Computed values

boron phosphide (BP), (101̄0) thin film, with a thickness of about 8 Å
functional: PBEsol
ionization potential: 5.1 eV

3R-NbSe2 (R3m), sheet, 4 layers
functional: LDA
work function: 5.9 eV
expt.: NbSe2 (P63/mmc): work function = 5.9 eV

nickel (Ni), zinc substitutional, 12.5% Zn doping
functional: PBEsol
DOS within ~0.4 eV of EF: 1.253 states/eV per atom
spin polarisation near the Fermi level: -42.41 %
net spin magnetisation per cell: 3.041 Bohr magnetons
largest local spin magnetic moment μ_spin: 0.474 Bohr magnetons

HfTiGeSi₃ (C2), (100) face, thickness t = 6.5 Å
functional: PBE
work function: 4.1 eV

marcasite-type nickel diantimonide
functional: r2SCAN
formation enthalpy: -0.2 eV atom⁻¹
expt.: formation enthalpy = -74.1 kJ/mol (ε)

CaAg (P4/mmm)
functional: LDA
out-of-plane (c-axis) ρλ product: 9.414 10⁻¹⁶ Ω m²

1T-tin(IV) selenide, nanosheet, 1 layer thick
functional: HSEsol
calculated Eg^dir: 1.752 eV
expt.: bulk SnSe2 (CdI2 type (C6), P-3m1): smallest direct gap = 1.62 eV (direct transition, optical absorption)

MgSnSb2 (R3m), B substituting for Sn, 1 in 7
functional: PBEsol
DOS within ~0.4 eV of EF: 0.309 states/eV per atom

NbW₃Te₈ (Pm), tin substitutional on niobium, sublattice concentration 1/4
functional: LDA
remark: doubtful: it includes the strain energy of another functional's geometry
substitution energy E_sub: 2.9 eV

ordered AlP₀.₅As₀.₅ (R3m), (112̄0) face, thickness t = 6.0 Å
functional: HSEsol
calculated Eg^dir: 0.970 eV

Ta₂Se (P4/nmm), niobium substitutional on tantalum (8-fold site), sublattice concentration 1/16
functional: PBE+D3(BJ)
substitution energy E_sub: -0.2 eV

Ni₅AuZn₆ (Pmmm), aluminum substitutional on nickel (next to 4 Ni and 8 Zn), sublattice concentration 1/10
functional: PBEsol
unit cell dimension a: 3.503 Å
b-axis length: 5.325 Å
lattice parameter c: 7.945 Å
mean dopant-site bond length (CN = 12): 2.599 Å
relative change in mean atomic volume: 1.954 %

vacancy-ordered double perovskite cesium tin(IV) bromide (Fm3̄m)
functional: PBEsol
calculated density: 4.548 g/cm3
average nearest-neighbor distance ⟨dNN⟩: 2.890 Å
unit cell dimension a: 10.81 Å
mean nearest-neighbour distance of Br: 2.624 Å
expt.: a = 10.77 Å (powder, diffraction)

MoWSe4 (P-6m2), neutral Se vacancy (next to 3 Mo), 24-atom cell
functional: PBE+D3(BJ)
average outward displacement of the defect's nearest neighbors: -0.045 Å
largest atomic shift in the host crystal: 0.055 Å

CrMoN2 (P3m1), neutral N vacancy (site 4 of 4), 32-atom cell, from the pure elements
functional: r2SCAN
remark: doubtful: it includes the strain energy of another functional's geometry
formation enthalpy: 1.4 eV

TiMoCoAl5 (P4/mmm), neutral Ti vacancy, 32-atom cell, from the pure elements
functional: LDA
remark: doubtful: it includes the strain energy of another functional's geometry
formation enthalpy: 2.5 eV

PdCuSn₂ (R3)
functional: PET-MAD-S 1.6 (machine-learned potential)
bulk elastic modulus: 90 GPa

ordered Hf₀.₅Ti₀.₅N (P3m1)
functional: r2SCAN
DOS within ~0.4 eV of EF: 0.338 states/eV per atom

BaPtSb (P6̄m2)
functional: PBE
unit cell dimension a: 4.599 Å
lattice parameter c: 4.946 Å
expt.: a = 4.535, c = 4.884 Å

ordered ZnS₀.₅Se₀.₅ (Pmc2₁), (010) face, thickness t = 13.4 Å
functional: PBE+D3(BJ)
electron affinity χ: 3.9 eV

Cr₃TaCN₃ (P3m1), (112̄0) face, thickness t = 4.1 Å
functional: r2SCAN
remark: doubtful
surface formation energy: 2.7 J/m²

InAlSTe₂, nanosheet
functional: PBE
DOS within ~0.4 eV of EF: 0.301 states/eV per atom

FePtGeSi (P2₁)
functional: PBE
remark: doubtful
minimum interatomic distance: 2.318 Å

W2SSe3 (P2/m), sheet, 1 layer
functional: PBE+D3(BJ)
remark: doubtful
electron affinity χ: 3.7 eV